Calculated properties

When Co₆AgNi (space group P6̄m2) is calculated with PET-OMat-S (machine-learned potential), the volume is 11.7 Å³/atom.
When GeSi₂O₆ (space group C222) (biaxial ε∥ = -1.5%, (001) plane) is calculated with GGA-PBEsol, the calculated smallest direct gap is 4.619 eV.
We ran GGA-PBEsol on Cs₄Si₃Te₃ (space group Fmm2) and found that its formation energy is -0.36 eV/atom.
When RhPtCu₆ (space group P6̄m2) (biaxial ε∥ = -2%, (101̄0) plane) is calculated with GGA-PBE, the density of states within about 0.2 eV of the Fermi level is 0.550 states/eV per atom, the energy relative to the unstrained cell is 6.094 meV/atom and the mean in-plane stress, positive in tension is -4.059 GPa.
We ran PBE+D3(BJ) on Pb₉TiO₁₁ (space group P4) (biaxial ε∥ = -2.25%, (001) plane) and found that its lattice constant a is 8.874 Å, its lattice constant c is 4.974 Å, its density is 8.854 g/cm³, its mean distance to the nearest neighbour is 2.194 Å, its shortest distance from Pb to its first shell of neighbours is 2.305 Å and its longest distance from Pb to its first shell of neighbours is 2.407 Å.
We ran HSE06@PBE on ordered Mg₀.₂₅Cd₀.₇₅Te (space group P3m1) (+3% strain along [112̄0], no Poisson relaxation) and found that its calculated band gap is 1.48 eV.
We ran PBE+U on NaCoW2O8 (space group P2/c) and found that its largest spin moment on one atom is 3.100 μB.
When LiPd₂Sn (space group Fm3̄m) is calculated with GGA-PBEsol, the formation energy is -0.66 eV/atom.
When a 2D slab of HfZrS₂Se₂ (-2% in-plane biaxial strain) is calculated with HSE03, the electron affinity is 5.13 eV.
We ran PBEsol+D3(BJ) on trigonal Te (+2% equibiaxial strain in (0001), other strain components zero) (remark: without LO-TO splitting) and found that its highest zone-center phonon frequency is 123 cm-1. Experiment gives unstrained Te (trigonal, P3121) a highest zone-centre phonon of 140 cm⁻¹ (300 K, Raman scattering).
When ZrSnO4 (space group Cmmm) is calculated with GGA-PBEsol, the mean electron effective mass is 0.37 m_e.
We ran MACE-MPA-0 (machine-learned potential) on Sc₃Y₂Al₃N₈ (space group Cm) and found that its lowest optical phonon at the zone centre (negative if imaginary) is -225.9 cm⁻¹.